First-principles data

With HSE06, we obtain for Be2Mg2SeTe3 [P-4m2] (on the lattice of Be2Mg2STe3) (remark: without LO-TO splitting) a highest phonon wavenumber at q = 0 (without LO–TO splitting) of 507 cm^-1.
Calculations on Nb₄W [C2/m, #12] with r2SCAN (remark: without LO-TO splitting) yield a highest phonon wavenumber at q = 0 (without LO–TO splitting) of 212 cm^-1.
With HSE06, we obtain for K2SnMg2Te4 [C2/m] (on the lattice of Tl2SnMg2Te4) (remark: without LO-TO splitting) a highest phonon wavenumber at q = 0 (without LO–TO splitting) of 301 cm^-1.
With PBEsol, we obtain for trimanganese silicide (Mn₃Si) [Pm3̄n, #223] (same cell size and shape as Mo₃Si) (remark: without LO-TO splitting) a highest phonon wavenumber at q = 0 (without LO–TO splitting) of 268 cm^-1.
With optB88-vdW, we obtain for PbZnAg₂Te₄ [I4̄2m, #121] (under 3 GPa) (remark: without LO-TO splitting) a highest phonon wavenumber at q = 0 (without LO–TO splitting) of 192 cm^-1.
Calculations on Sr₄SeS₂Te [Pmmm, #47] with r2SCAN (remark: without LO-TO splitting) yield a highest phonon wavenumber at q = 0 (without LO–TO splitting) of 218 cm^-1.
With PET-OMat-S (machine-learned potential), we obtain for Sn₃CoY₂ [Cm, #8] (remark: without LO-TO splitting) a highest phonon wavenumber at q = 0 (without LO–TO splitting) of 256 cm^-1.
With r2SCAN, we obtain for SnPbSc₂O₆ [R3̄, #148] (remark: without LO-TO splitting) a highest phonon wavenumber at q = 0 (without LO–TO splitting) of 689 cm^-1.
Calculations on Mn2YBiO6 [R3] with PET-OMat-S (machine-learned potential) (remark: without LO-TO splitting) yield a highest phonon wavenumber at q = 0 (without LO–TO splitting) of 507 cm^-1.
Calculations on RbCs₂Cl₃ [P3̄m1, #164] with PBEsol (remark: without LO-TO splitting) yield a highest phonon wavenumber at q = 0 (without LO–TO splitting) of 145 cm^-1.
With LDA, we obtain for Mg3BN3 [P4/mmm] (remark: without LO-TO splitting) a highest phonon wavenumber at q = 0 (without LO–TO splitting) of 1768 cm^-1.
Calculations on Ta₂S₅ [C2/m, #12] with MACE-MPA-0 (machine-learned potential) (remark: without LO-TO splitting) yield a highest phonon wavenumber at q = 0 (without LO–TO splitting) of 439 cm^-1.
Calculations on Na₂H₂ClF₃ [Pm, #6] ((001) in-plane biaxial strain of +4.5%) with r2SCAN (remark: without LO-TO splitting) yield a highest phonon wavenumber at q = 0 (without LO–TO splitting) of 2240 cm^-1.
As measured, unstrained SnO2 (rutile, P42/mnm) has a highest zone-centre phonon of 779.2 cm⁻¹ (powder, Raman). Calculations on cassiterite (stannic oxide) (uniaxial strain ε = +1.6% along [110]) with HISS (remark: without LO-TO splitting) yield a highest phonon wavenumber at q = 0 (without LO–TO splitting) of 801 cm^-1.
Calculations on CdInAsS [R3m] with PET-MAD-S 1.6 (machine-learned potential) (remark: without LO-TO splitting) yield a highest phonon wavenumber at q = 0 (without LO–TO splitting) of 267 cm^-1.
Calculations on ScSrBa₂ [P4mm, #99] with optB88-vdW (remark: without LO-TO splitting) yield a highest phonon wavenumber at q = 0 (without LO–TO splitting) of 148 cm^-1.
Calculations on A15 SnV₃ [Pm3̄n, #223] (+1% equibiaxial strain in (001), other strain components zero) with PBEsol (remark: without LO-TO splitting) yield a highest phonon wavenumber at q = 0 (without LO–TO splitting) of 256 cm^-1.
Calculations on IrAg5 [Cmmm] with HSE06 (remark: without LO-TO splitting) yield a highest phonon wavenumber at q = 0 (without LO–TO splitting) of 176 cm^-1.
With PBEsol, we obtain for Cs2Mg2PSb [P4mm] (remark: without LO-TO splitting) a highest phonon wavenumber at q = 0 (without LO–TO splitting) of 289 cm^-1.
Calculations on Hg₂Ca₃P₄ [C2/m, #12] (same cell size and shape as Ca₃Zn₂P₄) with PBEsol (remark: doubtful: differences from other cells or methods may come from unequal k-meshes, smearings or other settings; without LO-TO splitting) yield a highest phonon wavenumber at q = 0 (without LO–TO splitting) of 413 cm^-1.
With PBEsol, we obtain for Fe₂SrO₆ [P3̄1m, #162] (same cell size and shape as SrRu₂O₆) (remark: without LO-TO splitting) a highest phonon wavenumber at q = 0 (without LO–TO splitting) of 631 cm^-1.
Calculations on IrPt2Cu [Pmmm] with vdW-DF-cx (remark: without LO-TO splitting) yield a highest phonon wavenumber at q = 0 (without LO–TO splitting) of 200 cm^-1.
With r2SCAN, we obtain for InGa3P3Sb [Pm] (remark: without LO-TO splitting) a highest phonon wavenumber at q = 0 (without LO–TO splitting) of 346 cm^-1.
With PBEsol, we obtain for Al₂InP₃ [I4̄m2, #119] (under 8 GPa) (remark: without LO-TO splitting) a highest phonon wavenumber at q = 0 (without LO–TO splitting) of 476 cm^-1.
With PBEsol, we obtain for Cs2ZnPbCl6 [Fm-3m] (remark: without LO-TO splitting) a highest phonon wavenumber at q = 0 (without LO–TO splitting) of 281 cm^-1.
With PET-MAD-S 1.6 (machine-learned potential), we obtain for GaPtZr [P6₃/mmc, #194] (remark: without LO-TO splitting) a highest phonon wavenumber at q = 0 (without LO–TO splitting) of 253 cm^-1.
Calculations on Sn₅Ge₄Si [Imm2, #44] with GFN1-xTB (tight binding) (remark: without LO-TO splitting) yield a highest phonon wavenumber at q = 0 (without LO–TO splitting) of 303 cm^-1.
In experiments on unstrained MoO3 (orthorhombic alpha, Pnma), the highest zone-centre phonon is 996 cm⁻¹ (300 K, micro-Raman). Calculations on β′-molybdenum(VI) oxide [P2₁/c, #14] ((001) in-plane biaxial strain of -1%) with r2SCAN (remark: without LO-TO splitting) yield a highest phonon wavenumber at q = 0 (without LO–TO splitting) of 1029 cm^-1.
Calculations on half-Heusler LiZnAs [F-43m] with PBEsol (remark: without LO-TO splitting) yield a highest phonon wavenumber at q = 0 (without LO–TO splitting) of 333 cm^-1.
Calculations on BeCaAsH [P3m1, #156] with MACE-MPA-0 (machine-learned potential) (remark: without LO-TO splitting) yield a highest phonon wavenumber at q = 0 (without LO–TO splitting) of 1431 cm^-1.
With r2SCAN, we obtain for AlGaAsSb [Pmm2, #25] (remark: without LO-TO splitting) a highest phonon wavenumber at q = 0 (without LO–TO splitting) of 349 cm^-1.
Calculations on HgCd₃S₂Te₂ [P3m1, #156] (under 6 GPa) with r2SCAN (remark: without LO-TO splitting) yield a highest phonon wavenumber at q = 0 (without LO–TO splitting) of 308 cm^-1.